DFT results

[GW (G0W0@PBE)] rhombohedral Bi₂Te₃ (bismuth(III) telluride) in #166: theoretical bandgap = 0.46 eV [measured: band gap = 0.15 eV (0 K)]
[B3LYP] rhombohedral HgZnS₂ in #160: theoretical bandgap = 1.86 eV
[PBE] rhombohedral ScInGa₂O₆ in #146: theoretical bandgap = 2.81 eV
[LDA] Ga3AlN4 in P3m1: theoretical bandgap = 2.36 eV [measured: Al0.25Ga0.75N (alloy): optical gap = 4.2 eV (film, nanostructure, 10 K, approximate absorption edge, waveguide layer in GaN quantum dot heterostructure, photoluminescence excitation)]
[HSE06@PBE] monoclinic ZrGePbO₆ in #3: theoretical bandgap = 3.88 eV
[r2SCAN] phenacite-type germanium(IV) nitride, +1.2% biaxial strain in the (0001) plane: theoretical bandgap = 2.23 eV
[HSE06@PBE] moissanite-6H (silicon carbide), +1% uniaxial strain along [11-20], other dimensions held: theoretical bandgap = 2.86 eV [measured: unstrained SiC (6H, P63mc): band gap = 3.0 eV (300 K)]
[PBEsol] monoclinic Si₆GeSn₅ in #8, +4.5% shear strain between [010] and [001]: theoretical bandgap = 0.00 eV
[PBE] monoclinic Ba₂BiSbS₆ in #12, +4.5% uniaxial strain along [100], other dimensions held (remark: doubtful: the gap is so narrow that the bands may be crossed or inverted): theoretical bandgap = 0.02 eV
[PBE] trigonal LaYO₃ (lanthanum yttrium oxide) in #164, -0.5% biaxial strain in the (10-10) plane: theoretical bandgap = 3.96 eV
[GW (G0W0@PBE)] orthorhombic GeSi₅ in #44, +3% uniaxial strain along [001], other dimensions held: theoretical bandgap = 0.92 eV
[r²SCAN+rVV10] hexagonal AlBAs₂ in #189: theoretical bandgap = 0.00 eV
[r2SCAN] orthorhombic MoW₂NbC₄ in #25, at 5 GPa: theoretical bandgap = 0.00 eV
[PBE] orthorhombic magnesium silicon nitride, +1% biaxial strain in the (010) plane: theoretical bandgap = 3.89 eV [measured: unstrained MgSiN2 (Pna21): band gap = 5.6 eV (X-ray emission and absorption)]
[GW (G0W0@PBEsol)] tetragonal GaVO₄ (gallium vanadate) in #113: theoretical bandgap = 1.94 eV
[PW91] beta-tridymite silicon dioxide: theoretical bandgap = 5.95 eV [measured: SiO2 (phase not stated): band gap = 9.0 eV (300 K)]
[revPBE] NbSF2 in P4/mmm, -4.5% biaxial strain in the (001) plane: theoretical bandgap = 0.00 eV
[HSE06@PBE] tetragonal InGaAl₂N₄ in #111, +4.5% biaxial strain in the (100) plane: theoretical bandgap = 2.80 eV
[PBE0@PBE] CaIrO3-type magnesium metagermanate: theoretical bandgap = 5.22 eV [measured: MgGeO3 (Pbca): optical gap = 5.68 eV (polycrystal, 295 K, diffuse reflectance)]
[HSE06@PBE] Ga2AlBN4 in Pm: theoretical bandgap = 3.82 eV
[GLLB-SC] GeHf2N4 in P21/m: theoretical bandgap = 3.07 eV
[HSE06+D4] hexagonal InSb (indium(III) antimonide) in #194: theoretical bandgap = 0.00 eV [measured: InSb (ZnS type, F-43m): band gap = 0.17 eV (298 K)]
[PBEsol] orthorhombic Co₃Pd₂Ge₂Si₃ in #65, at 4 GPa: theoretical bandgap = 0.00 eV
[HSE06@PBE] cubic LiH (lithium hydride) in #225, +2% biaxial strain in the (001) plane: theoretical bandgap = 3.75 eV